Calculated properties

Within HSE06+BSE, SrSO<sub>4</sub> (I4<sub>1</sub>/amd, #141) is found to have an E<sub>b</sub>^exc of the direct-exciton ground state of 1.200 eV and a n<sub>BSE</sub>(589 nm) of 1.697. Experiment gives SrSO4 (celestine) a refractive index of 1.624 (at 589 nm, orthorhombic). ZrTaSeTe<sub>3</sub> (P3m1, #156) (+0.5% biaxial strain in the (0001) plane) was studied in DFT-LDA, where its DOS within ~0.2 eV of E<sub>F</sub> equals 0.532 states/eV per atom. FeMoAl (P-3m1, #164) was studied in WC (remark: not the ground state), where its DOS within ~0.4 eV of E<sub>F</sub> equals 0.742 states/eV per atom, its electron spin polarization in an energy window around E<sub>F</sub> equals 21.03 % and its maximum site-projected spin moment equals 1.705 μ_B. CsLiCdF<sub>6</sub> (P312, #149) was studied in PET-MAD-S 1.6 (machine-learned potential), where its Voigt–Reuss–Hill shear modulus equals 10.32 GPa, its Young's modulus E in the Hill approximation equals 27.09 GPa, its C11 equals 39.26 GPa, its C12 equals 19.64 GPa, its C13 equals 15.30 GPa and its C33 equals 38.16 GPa. SrZrNi<sub>2</sub> (P4/mmm, #123) was studied in RPA@r2SCAN, where its formation energy per atom equals -0.14 eV per atom. Within GGA-PBEsol, Ca<sub>2</sub>CuGa (Fm-3m, #225) is found to have an electrical resistivity at 300 K of 23.9 uOhm cm. Within r²SCAN, Ruddlesden-Popper Ba2SnO4 (I4/mmm) is found to have a cell length a of 4.162 Å, a lattice parameter c of 13.31 Å, a volumetric mass density of 6.587 g/cm^3, a mean nearest-neighbour (NN) spacing of 2.236 Å, a minimum distance from Sn to its nearest neighbors of 2.072 Å and a maximum first-shell bond length around tin of 2.081 Å. As measured, it has a = 4.14, c = 13.295 Å (K2MgF4 type). As measured, Ba2SnO4 (I4/mmm) has a density of 6.4 g/cm³ (nanostructure, experimental, nanocrystalline powder, hydrostatic in toluene). CaTlI<sub>3</sub> (P2<sub>1</sub>/m, #11) was studied in r2SCAN+rVV10, where its average distance from Ca to its 6 nearest neighbors equals 3.132 Å. Cd3Zn2SeTe4 (I-4m2) was studied in PET-OMat-S+D3(BJ) (machine-learned potential), where its formation energy per atom equals -0.39 eV per atom. Within rev-vdW-DF2, LuTaO<sub>4</sub> (P2/c, #13) is found to have a cell volume per atom of 12.0 Å³ per atom. In the lab, it shows a volume of 11.92 Å³/atom (diffraction). Within HISS+SOC, ZnLa<sub>2</sub> (C2/c, #15) is found to have a DOS within ~0.2 eV of E<sub>F</sub> of 0.933 states/eV per atom. Within HSE12s, orthorhombic VIr is found to have a DOS within ~0.2 eV of E<sub>F</sub> of 0.126 states/eV per atom. P<sub>2</sub>Te<sub>5</sub> (Fdd2, #43) was studied in TASK, where its calculated electronic band gap equals 0.93 eV. Within r²SCAN, RbCd<sub>4</sub>P<sub>2</sub>Bi (R-3m, #166) is found to have a lowest Γ-point phonon frequency excluding acoustic modes (imaginary reported as negative) of 26.10 cm^-1. CsAlC<sub>2</sub>S<sub>6</sub> (R-3, #148) was studied in GGA-PBEsol, where its direction-averaged hole mass m<sub>h</sub> (harmonic mean) equals 1.379 m_e, its Voigt–Reuss–Hill shear modulus equals 13.16 GPa, its Young's modulus E in the Hill approximation equals 34.25 GPa, its C11 equals 68.85 GPa, its C12 equals 13.27 GPa and its C13 equals 15.25 GPa. Within TASK, RbLiHgSe2 (I-4m2) is found to have a CBM effective mass of 0.26 m_e. Y<sub>6</sub>AlGaSe<sub>4</sub> (C2/m, #12) (+0.5% biaxial strain in the (001) plane) was studied in r²SCAN, where its maximum first-shell bond length around aluminum equals 2.967 Å and its lattice strain Δd/d<sub>0</sub> of the (001) planes equals -0.463 %. Within DFT-LDA, NiRh2Al3 (P-3m1) is found to have a formation energy per atom of -0.90 eV per atom. Ba2Cd3Ag (R-3m) was studied in rev-vdW-DF2, where its formation energy per atom equals -0.28 eV per atom. Within AK13, InAlSe<sub>2</sub> (C2/c, #15) is found to have a direction-averaged hole mass m<sub>h</sub> (harmonic mean) of 0.473 m_e. AgCu<sub>2</sub>VSe<sub>4</sub> (P-42m, #111) was studied in GGA-PBEsol, where its Debye temperature derived from elastic moduli equals 209.8 K. Within MACE-MPA-0 (machine-learned potential), MoRu<sub>2</sub>Ag (P4/mmm, #123) (remark: without LO-TO splitting) is found to have a highest optical phonon frequency at Γ of 161 cm^-1. Within HSE12s, Sr<sub>2</sub>ZnO<sub>3</sub> (Immm, #71) is found to have a calculated direct gap E<sub>g</sub>,dir of 2.692 eV. Hf5Cr (Cmmm) was studied in GGA-PBEsol, where its bulk modulus K equals 121 GPa. ScAgGaSn (Pmmm, #47) was studied in WC (remark: doubtful: it includes the strain energy of another functional's geometry), where its formation energy per atom equals -0.44 eV per atom. Within r²SCAN, InGaZnO<sub>4</sub> (R3m, #160) (+1% biaxial strain in the (10-10) plane, other dimensions held) is found to have a mean nearest-neighbour (NN) spacing of 1.999 Å, a minimum distance from In to its nearest neighbors of 2.199 Å and a maximum first-shell bond length around indium of 2.212 Å. Within MS-PBEl, Cu2HgSnSe3Te (Cm) (-0.5% biaxial strain in the (010) plane) is found to have a DOS within ~0.2 eV of E<sub>F</sub> of 0.074 states/eV per atom. ferroselite (FeSe<sub>2</sub>) (+2% biaxial strain in the (010) plane) was studied in r²SCAN, where its cell volume per atom equals 17.0 Å³ per atom. Experimentally, unstrained FeSe2 (Pnnm) has a volume of 16.48 Å³/atom (50 K, diffraction). Within HLE17, Cd<sub>5</sub>HgTe<sub>6</sub> (P31m, #157) is found to have a direction-averaged hole mass m<sub>h</sub> (harmonic mean) of 0.268 m_e. CsK<sub>2</sub>Ag<sub>3</sub>Sb<sub>2</sub> (R-3m, #166) was studied in GGA-PBEsol, where its bulk modulus K equals 22 GPa. Within r2SCAN+D3(BJ), rhombohedral Bi<sub>2</sub>Se<sub>3</sub> is found to have a lowest Γ-point phonon frequency excluding acoustic modes (imaginary reported as negative) of 40.19 cm^-1. Within r²SCAN, Al<sub>3</sub>InP<sub>2</sub>As<sub>2</sub> (Pmm2, #25) is found to have a transverse wave speed c<sub>T</sub> in a polycrystalline solid of 3.422 km s⁻¹ and a Debye temperature derived from elastic moduli of 399.2 K.